First-principles data

| compound | symmetry | expt. | method | remark | result |
|---|---|---|---|---|---|
| Ru4HgPb | P-6m2, #187 | - | MACE-MPA-0 (machine-learned potential) | - | C44 22.07 GPa |
| Ba2ZrSnO6 | P4/mmm, #123 | - | SevenNet-l3i5 (machine-learned potential) | - | C44 83.93 GPa; Poisson's ratio (Hill) 0.245; polycrystalline longitudinal sound velocity 6.424 km/s; transverse elastic wave velocity in the polycrystal 3.732 km/s; Debye temperature from elastic wave velocities 499.4 K |
| purple plague (AuAl2) | Fm-3m | Debye temperature = 297 K (CaF2 type, calorimetric, from 1.4-4.2 K heat capacity, low-temperature calorimetry) | r2SCAN+D4 | - | C44 58.28 GPa; Poisson's ratio (Hill) 0.334; polycrystalline longitudinal sound velocity 4.867 km/s; transverse elastic wave velocity in the polycrystal 2.433 km/s; Debye temperature from elastic wave velocities 310.7 K |
| HgZnSe2 | R3m | - | MACE-MPA-0+D3(BJ) (machine-learned potential) | - | C44 12.96 GPa; Poisson's ratio (Hill) 0.369; polycrystalline longitudinal sound velocity 3.297 km/s; transverse elastic wave velocity in the polycrystal 1.504 km/s; Debye temperature from elastic wave velocities 170.3 K |
| Ga4P3As | I-42m, #121 | - | PET-OMAD-S (machine-learned potential) | - | C44 56.51 GPa; Poisson's ratio (Hill) 0.256; Vickers hardness (empirical model) 6.479 GPa; polycrystalline longitudinal sound velocity 5.407 km/s; transverse elastic wave velocity in the polycrystal 3.096 km/s; Debye temperature from elastic wave velocities 372.9 K |
| ScAlP2 | P3m1, #156 | - | PET-OMat-S (machine-learned potential) | - | C44 8.84 GPa; Poisson's ratio (Hill) 0.396; polycrystalline longitudinal sound velocity 6.070 km/s; transverse elastic wave velocity in the polycrystal 2.519 km/s; Debye temperature from elastic wave velocities 296.2 K |
| SnSi7C8 | P3m1, #156 | - | PET-MAD-S 1.6 (machine-learned potential) | - | C44 130.3 GPa; Poisson's ratio (Hill) 0.187; Vickers hardness (empirical model) 23.51 GPa; polycrystalline longitudinal sound velocity 10.24 km/s; transverse elastic wave velocity in the polycrystal 6.351 km/s; Debye temperature from elastic wave velocities 935.6 K |
| Hg5S4Te | I-4m2, #119 | - | LDA | doubtful | C44 12.57 GPa; Poisson's ratio (Hill) 0.410; polycrystalline longitudinal sound velocity 3.100 km/s; transverse elastic wave velocity in the polycrystal 1.212 km/s; Debye temperature from elastic wave velocities 137.2 K |
| greenockite (cadmium sulfide) | - | C44 = 15.04 GPa (wurtzite), Poisson's ratio = 0.38 (hexagonal, 293 K, polycrystal average from single-crystal data), longitudinal speed of sound = 4.5 km/s (single crystal, 300 K, piezoelectrically active mode), transverse speed of sound = 1800 m/s (hexagonal, class 6mm, piezoelectrically stiffened shear mode v4D), Debye temperature = 215 K (hexagonal) | SevenNet-0 (machine-learned potential) | - | C44 11.55 GPa; Poisson's ratio (Hill) 0.380; polycrystalline longitudinal sound velocity 3.910 km/s; transverse elastic wave velocity in the polycrystal 1.720 km/s; Debye temperature from elastic wave velocities 194.5 K |
| Zn6PAs3 | R-3m, #166 | - | SevenNet-0 (machine-learned potential) | - | C44 15.07 GPa |
| Co3Ni4Cu | P3m1 | - | MACE-MPA-0 (machine-learned potential) | - | C44 65.29 GPa; Poisson's ratio (Hill) 0.308; polycrystalline longitudinal sound velocity 5.830 km/s; transverse elastic wave velocity in the polycrystal 3.072 km/s; Debye temperature from elastic wave velocities 459.1 K |
| Mo | Im-3m | C44 = 109 GPa (body-centered cubic, quoted earlier experiment) | LDA | - | C44 109.0 GPa |
| SiSn | P-3m1, #164 | - | PET-MAD-S 1.6 (machine-learned potential) | - | C44 24.08 GPa; Poisson's ratio (Hill) 0.296; Vickers hardness (empirical model) 3.898 GPa; polycrystalline longitudinal sound velocity 4.441 km/s; transverse elastic wave velocity in the polycrystal 2.390 km/s; Debye temperature from elastic wave velocities 264.9 K |
| Al2AsSb | R3m | - | MACE-MPA-0 (machine-learned potential) | - | C44 24.63 GPa |
| Fe2CoNi | P-6m2, #187 | - | MEAM (force field) | - | C44 59.40 GPa; Poisson's ratio (Hill) 0.338; polycrystalline longitudinal sound velocity 5.873 km/s; transverse elastic wave velocity in the polycrystal 2.902 km/s; Debye temperature from elastic wave velocities 430.6 K |
| LaZnFeO4 | R3m, #160 | - | PET-OMat-S (machine-learned potential) | - | C44 58.70 GPa; Poisson's ratio (Hill) 0.347; polycrystalline longitudinal sound velocity 5.790 km/s; transverse elastic wave velocity in the polycrystal 2.803 km/s; Debye temperature from elastic wave velocities 387.9 K |
| gallium arsenide (GaAs) | P4/mmm, #123 | GaAs (F-43m): Poisson's ratio = 0.24, Knoop hardness = 7.35 GPa (Knoop microindentation) | PBE | - | C44 4.08 GPa; Poisson's ratio (Hill) 0.374; Vickers hardness (empirical model) 2.234 GPa |
| TiCrN | P3m1, #156 | - | PET-OMat-S (machine-learned potential) | - | C44 46.83 GPa; Poisson's ratio (Hill) 0.302; polycrystalline longitudinal sound velocity 7.345 km/s; transverse elastic wave velocity in the polycrystal 3.911 km/s; Debye temperature from elastic wave velocities 585.9 K |
| MgCdAlGa3O8 | R3m, #160 | - | MACE-MPA-0 (machine-learned potential) | - | C44 58.04 GPa; Poisson's ratio (Hill) 0.319; polycrystalline longitudinal sound velocity 6.784 km/s; transverse elastic wave velocity in the polycrystal 3.500 km/s; Debye temperature from elastic wave velocities 523.3 K |
| WCrO6 | P4/mmm, #123 | - | PET-OMat-S (machine-learned potential) | - | C44 57.48 GPa |
| Ca2LaIrO6 | R-3, #148 | - | MACE-MPA-0 (machine-learned potential) | - | C44 44.19 GPa; Poisson's ratio (Hill) 0.327; polycrystalline longitudinal sound velocity 5.551 km/s; transverse elastic wave velocity in the polycrystal 2.815 km/s; Debye temperature from elastic wave velocities 386.4 K |
| TaNbCN | P4/mmm, #123 | - | MACE-MPA-0 (machine-learned potential) | - | C44 63.31 GPa; Poisson's ratio (Hill) 0.350; polycrystalline longitudinal sound velocity 6.568 km/s; transverse elastic wave velocity in the polycrystal 3.158 km/s; Debye temperature from elastic wave velocities 474.3 K |
| CuCaP | P-62m, #189 | - | PET-OMAD-S+D3(BJ) (machine-learned potential) | - | C44 80.75 GPa; Poisson's ratio (Hill) 0.220; polycrystalline longitudinal sound velocity 6.289 km/s; transverse elastic wave velocity in the polycrystal 3.767 km/s; Debye temperature from elastic wave velocities 493.3 K |
| Ti2AlN | P63/mmc | - | PET-OMat-S (machine-learned potential) | - | C44 119.7 GPa |
| B2 LiPd | - | - | PBE | - | C44 43.01 GPa; Poisson's ratio (Hill) 0.324; polycrystalline longitudinal sound velocity 4.023 km/s; transverse elastic wave velocity in the polycrystal 2.053 km/s; Debye temperature from elastic wave velocities 288.4 K |
| LiPO2 | R-3m, #166 | - | MACE-MPA-0 (machine-learned potential) | - | C44 19.96 GPa; Poisson's ratio (Hill) 0.362; polycrystalline longitudinal sound velocity 5.976 km/s; transverse elastic wave velocity in the polycrystal 2.780 km/s; Debye temperature from elastic wave velocities 437.2 K |
| Mn3Pt3Ni2 | P4mm, #99 | - | SevenNet-0 (machine-learned potential) | not the ground state | C44 48.35 GPa; Poisson's ratio (Hill) 0.421; polycrystalline longitudinal sound velocity 4.499 km/s; transverse elastic wave velocity in the polycrystal 1.661 km/s; Debye temperature from elastic wave velocities 235.7 K |
| trigonal tellurium | - | C44 = 31 GPa, Poisson's ratio = 0.33 (hexagonal), longitudinal speed of sound = 2.61 km/s, transverse speed of sound = 1.41 km/s (polycrystal, 98% dense, ultrasonic pulse-echo), Debye temperature = 153 K (low temperature limit) | SevenNet-0 (machine-learned potential) | doubtful: it relaxed to a cell whose proportions differ from the given one's by over 8% | C44 10.65 GPa; Poisson's ratio (Hill) 0.426; polycrystalline longitudinal sound velocity 3.104 km/s; transverse elastic wave velocity in the polycrystal 1.116 km/s; Debye temperature from elastic wave velocities 118.0 K |
| PtCoCu2 | R3m | - | SevenNet-l3i5 (machine-learned potential) | - | C44 46.70 GPa; Poisson's ratio (Hill) 0.339; polycrystalline longitudinal sound velocity 4.601 km/s; transverse elastic wave velocity in the polycrystal 2.269 km/s; Debye temperature from elastic wave velocities 324.8 K |
| FePdNi2 | R3m, #160 | - | EAM (force field) | - | C44 46.61 GPa; Poisson's ratio (Hill) 0.341; polycrystalline longitudinal sound velocity 4.776 km/s; transverse elastic wave velocity in the polycrystal 2.344 km/s; Debye temperature from elastic wave velocities 340.0 K |
| TiMoN2 | P63/mmc | - | PET-OMAD-S (machine-learned potential) | - | C44 199.2 GPa |
| CdAg6Cl8 | Fm-3m | - | PET-OMat-S (machine-learned potential) | - | C44 5.25 GPa |